Compound & Symmetry & Method & Remark & ΔE$_{f}$ [eV atom⁻¹] & observed \\
\hline
Cr$_{3}$B$_{2}$ & P4/mbm & HSE06 hybrid DFT & doubtful: it includes the strain energy of another functional's geometry & 0.15 & - \\
A15 Zr3Au & Pm-3n & HSE06 hybrid DFT & doubtful: it includes the strain energy of another functional's geometry & -0.35 & - \\
Pd3Se4 & C2/m & PET-OMat-S (machine-learned potential) & - & -0.29 & - \\
NiK$_{2}$F$_{6}$ & Fm$\bar{3}$m & DFT-LDA & - & -2.55 & formation enthalpy = -1963 kJ/mol (at 298 K, by solution calorimetry) \\
Cu$_{2}$Pd$_{5}$NiPt$_{4}$ & I4/mmm & DFT (PBEsol) & - & -0.06 & - \\
RhIrNb$_{2}$ & P4/mmm & r2SCAN meta-GGA & - & -0.53 & - \\
TiCoNiGa & F-43m & MACE-MPA-0 (machine-learned potential) & - & -0.52 & - \\
Al$_{2}$InPSb$_{2}$ & P3m1 & DFT (PBEsol) & - & -0.12 & - \\
Al$_{5}$Ru$_{6}$P & Immm & DFT (PBEsol) & - & -0.66 & - \\
ZrHfN$_{2}$ & P321 & PET-OMat-S (machine-learned potential) & - & -1.57 & - \\
Al$_{5}$CuY$_{3}$ & P$\bar{6}$2m & r2SCAN meta-GGA & - & -0.55 & - \\
Hf2Ge & I4/mcm & OFR2 & doubtful: it includes the strain energy of another functional's geometry & -0.69 & - \\
HgK$_{2}$Te$_{2}$ & C2/m & DFT (PBEsol) & - & -0.68 & - \\
Al$_{6}$NbTi$_{5}$ & Immm & r2SCAN meta-GGA & - & -0.45 & - \\
Al$_{2}$InBAs$_{4}$ & R3m & DFT (PBEsol) & - & -0.06 & - \\
Al$_{3}$GaInP$_{5}$ & Imm2 & r2SCAN meta-GGA & - & -0.62 & - \\